- pseudobrookite-type magnesium dititanate, +1% biaxial strain parallel to (100): r²SCAN calculated lowest direct bandgap 3.305 eV [measured: unstrained MgTi2O5 (Cmcm): band gap 3.6 eV (298 K)]
- KH2PO3Te (Cm), +2.4% uniaxial strain along [010], other dimensions held: SCAN calculated lowest direct bandgap 3.507 eV
- CdSiO3 (R32), on the lattice of ZnSiO3: PBE calculated lowest direct bandgap 3.098 eV [measured: unstrained CdSiO3 (P21/c): band gap 5.1 eV (powder, 10 K, synchrotron UV-VUV luminescence excitation edge)]
- rhombohedral Bi2Se3 (R-3m): r²SCAN+rVV10 calculated lowest direct bandgap 0.591 eV [measured: band gap 0.3 eV (rhombohedral, single crystal)]
- Ca2MgH4P2O10 (P-1), +2% biaxial strain in the (001) plane, other dimensions held: PBE0@PBE calculated lowest direct bandgap 8.169 eV
- K2N2O3S3 (Pm): RPBE calculated lowest direct bandgap 1.248 eV
- Cs2Pb2Cl3Br3 (Pmmm), +2.4% uniaxial deformation along [010], cell otherwise fixed: PBEsol calculated lowest direct bandgap 1.420 eV [measured: unstrained CsPbBr1.5Cl1.5 (alloy, Pnma): band gap 2.6 eV (diffuse reflectance)]
- silver indium bromide AgInBr2 (P-3m1), +1.5% biaxial strain parallel to (0001): B3LYP calculated lowest direct bandgap 2.908 eV
- Ga6Al2TeSe7 (P3m1): HSE06@PBE calculated lowest direct bandgap 1.323 eV
- SnNCl (P3m1), -1% axial strain in the [1-100] direction: LDA calculated lowest direct bandgap 0.713 eV
- chalcostibite-type copper antimony diselenide, -1.5% biaxial strain parallel to (001): HSE06 calculated lowest direct bandgap 1.277 eV
- tungstic oxide (P-42_1m), -1.2% biaxial strain parallel to (001): PBE calculated lowest direct bandgap 0.922 eV [measured: unstrained WO3 (P21/c): smallest direct gap 3.5 eV (direct optical gap, photoelectrochemical)]